Computed values

Within LDA, C26H12F2N2O4 [P21/c] (at 0.5 GPa) is found to have a calculated smallest direct gap of 1.549 eV.
Within PET-OMat-S (machine-learned potential), Ba2YLuAu2Te6 [#12] is found to have a formation energy of -1.22 eV/atom.
Within WC, RuRhCo6 [#25] (+2% biaxial strain in the (001) plane) is found to have a density of states within about 0.2 eV of the Fermi level of 1.158 states/eV per atom, a spin polarisation near the Fermi level of -14.16 % and a largest spin moment on one atom of 1.657 μB.
CaPb3Ge2O8 [#5] (-0.5% uniaxial strain along [010]) was studied in PBEsol (remark: doubtful), where its hole mass (harmonic mean over directions) equals 1.279 m_e.
In2Ga2SbTe3 [#44] was studied in PET-OMat-S (machine-learned potential) (remark: without LO-TO splitting), where its highest zone-center phonon equals 120 cm-1.
Within r²SCAN, LiAgHgSiS4 [#7] is found to have a hole mass (harmonic mean over directions) of 1.085 m_e.
quaternary Heusler CrFeCoGe [#216] was studied in r²SCAN, where its lattice constant a equals 5.674 Å, its density equals 8.706 g/cm³ and its mean distance to the nearest neighbour equals 2.457 Å. In the lab, it shows a = 5.771 Å (polycrystal, XRD).
Within PBEsol0, ZnIn2SnAs4 [#121] is found to have a volume of 25.9 Å³/atom.
Ti3Mo5 [#123] was studied in vdW-DF-cx (remark: doubtful: it includes the strain energy of another functional's geometry), where its formation energy equals -0.13 eV/atom.
Ge2S3H2 [#148] (at 4.5 GPa) was studied in rev-vdW-DF2, where its calculated smallest direct gap equals 1.751 eV.
Within PET-MAD-S 1.6 (machine-learned potential), ZrSi5C6 [#115] is found to have a volume of 11.2 Å³/atom.
Ti3Cu [Pm-3m] was studied in LDA, where its density of states within about 0.2 eV of the Fermi level equals 1.657 states/eV per atom and its mean Fermi velocity equals 1.713 10⁵ m/s.
Cd4SSe2Te [#123] was studied in SG4, where its formation energy equals -0.39 eV/atom.
Si2CN4 [#41] (-1.5% biaxial strain in the (010) plane) was studied in GFN1-xTB (tight binding), where its electron effective mass equals 1.57 m_e.
Within r²SCAN+SOC, Pt2CoPdNi4Si4 [#25] is found to have a density of states within about 0.4 eV of the Fermi level of 0.341 states/eV per atom.
Within r²SCAN+rVV10, Zr2TiSe6 [#162] is found to have a formation energy of -1.47 eV/atom.